Simulation summary

Within rev-vdW-DF2, IrOTe in P3m1 is found to have an E_f of -0.06 eV atom⁻¹. rhombohedral Ti4VC5 in R-3m was studied in GFN1-xTB (tight binding), where its volume per atom equals 9.4 Å³/atom. antifluorite Mg2Pb (P = 4 GPa) was studied in r2SCAN, where its cell length a equals 6.644 Å, its mass per unit volume equals 5.794 g/cm^3, its mean nearest-neighbour (NN) spacing equals 2.877 Å, its minimum first-shell coordination distance d_min of Mg equals 2.877 Å, its longest Mg–neighbour distance in the first coordination sphere equals 2.877 Å and its volumetric change equals -7.667 %. Measurements on Mg2Pb (Fm-3m) at ambient pressure find a = 6.836 Å (300 K). Measurements on Mg2Pb (antifluorite, Fm-3m) at ambient pressure find a density of 5.1 g/cm³. Within PBEsol, tetragonal Cd2SSe in P-4m2 ((001)-plane biaxial strain: +1.5%) is found to have a cell length a of 4.278 Å, a length of lattice vector c of 5.827 Å, a mass per unit volume of 5.230 g/cm^3, a mean nearest-neighbour (NN) spacing of 2.568 Å, a minimum first-shell coordination distance d_min of S of 2.547 Å and a longest S–neighbour distance in the first coordination sphere of 2.547 Å. RbLiTa2O6 in R32 (at 5 GPa) was studied in PBE0@PBE, where its computed bandgap equals 4.94 eV. Li2MgMn3O8 in R-3m was studied in PBEsol, where its magnetic moment per atom equals 0.64 μB per atom. Experimentally, Li2MgMn3O8 (P4332) has a net moment of 0.643 μB/atom (roughly, at 1.8 K, by magnetisation measurements, on a polycrystal). trigonal InGaN2 in P3m1 ((11-20)-plane biaxial strain: +3%) was studied in GFN1-xTB (tight binding), where its elastic strain energy equals 12.86 meV atom⁻¹ and its average in-plane stress (tensile positive) equals 4.480 GPa. RhPt2Ni in P3m1 was studied in r2SCAN (remark: doubtful: it includes the strain energy of another functional's geometry), where its E_f equals 0.02 eV atom⁻¹.